Calculated properties

| Compound | Space group | Case | Theory | Calculated bandgap energy [eV] | lab value |
|---|---|---|---|---|---|
| Pb2Nb2O7 | Fd-3m | -2.4% biaxial strain in the (001) plane, other dimensions held | GGA-PBE | 0.97 | - |
| RbF | Fm-3m, No. 225 | uniaxial strain ε = +2% along [110] | GW (G0W0 from PBE) | 9.27 | unstrained RbF (NaCl structure, Fm-3m): band gap 10.3 eV |
| Pb₂F₃Cl | R3m, No. 160 | - | HSE06@PBE | 4.99 | - |
| CdPbTe₂ | P3m1, No. 156 | - | HSE | 1.38 | - |
| Ge₅S₂Se₃ | C2/m, No. 12 | - | GGA-PBE | 0.00 | - |
| cubic TiSrO₃ | Pm-3m, No. 221 | - | GW (G0W0 from PBE) | 3.18 | band gap 3.2 eV (bulk) |
| LuSi2TaO8 | I-4 | +2.4% biaxial strain in the (001) plane, other dimensions held | HSE06@PBE | 5.15 | - |
| zinc-blende ZnSe | - | - | B3LYP | 2.63 | band gap 2.8 eV (bulk) |
| TaSbO₅ | I4mm, No. 107 | - | HSE06@PBE | 3.80 | - |
| Zn₃MgO₄ | I-42m, No. 121 | under biaxial strain of -0.75% in the (100) plane | DFT-LDA | 1.11 | Zn3MgO4 (alloy, P63mc): band gap 3.83 eV (film, optical absorption) |
| GeSi₃ | R3m, No. 160 | - | HSE06@PBE | 1.08 | - |
| rutile-type FeF₂ | - | under +2.25% shear between [110] and [001] | GGA-PBE | 0.42 | - |
| HfCdO₃ | Cm, No. 8 | - | HSE06@PBE | 3.72 | - |
| K2NiF4-type SnSr₂O₄ | I4/mmm, No. 139 | under biaxial strain of +1.6% in the (110) plane | mBJ | 4.26 | unstrained SnSr2O4 (Cmce): optical gap 4.6 eV (roughly, at an unstated temperature, by optical absorption) |
| NbCuO₃ | R-3c, No. 167 | under biaxial strain of +1% in the (0001) plane | r²SCAN | 0.40 | unstrained NbCuO3 (phase not stated): band gap 2.0 eV (approximate) |
| CrSBr | - | freestanding sheet, +2.4% in-plane uniaxial strain perpendicular to the shortest lattice vector, other dimensions fixed | PBEsol+U | 0.41 | - |